{"compound": "B20 CoSi", "system": "neutral Si-on-Co antisite defect, 32-atom cell", "method": "DFT (PBEsol)", "mean outward displacement of first-shell atoms from the defect site [Å]": 0.023, "maximum host-atom displacement Δr_max [Å]": 0.142}
{"compound": "Ir4ZnAlB4(110) surface", "space_group": "No. 12", "system": "11.3 Å film", "method": "DFT (PBEsol)", "surface energy [J m-2]": 2.69}
{"compound": "CdZn3S2Se2(11-20) surface", "space_group": "No. 156", "system": "10.0 Å film", "method": "revPBE", "remark": "doubtful: it includes the strain energy of another functional's geometry", "surface energy [J m-2]": 0.21}
{"compound": "α-PtO2", "space_group": "No. 164", "method": "PBE+D3(BJ)", "theoretical E_gap [eV]": 1.32, "lab value": "PtO2 (P-3m1): band gap 1.3 eV (film, optical)"}
{"compound": "Fe2Ni3(100) surface", "space_group": "No. 12", "system": "3.6 Å film", "method": "DFT (LDA)", "remark": "doubtful: it includes the strain energy of another functional's geometry", "surface energy [J m-2]": 3.28}
{"compound": "Mn3Fe4(0001) surface", "space_group": "No. 166", "system": "5.6 Å film", "method": "PET-OMat-S (machine-learned potential)", "surface energy [J m-2]": 2.42}
{"compound": "MgBi2TiO6(11-20) surface", "space_group": "No. 148", "system": "5.6 Å film", "method": "DFT (PBEsol)", "ionization potential (IP) [eV]": 5.31}
{"compound": "Ge3SSeTe", "space_group": "No. 156", "method": "DFT (r2SCAN)", "remark": "doubtful: it includes the strain energy of another functional's geometry", "E_f [eV atom⁻¹]": -0.07}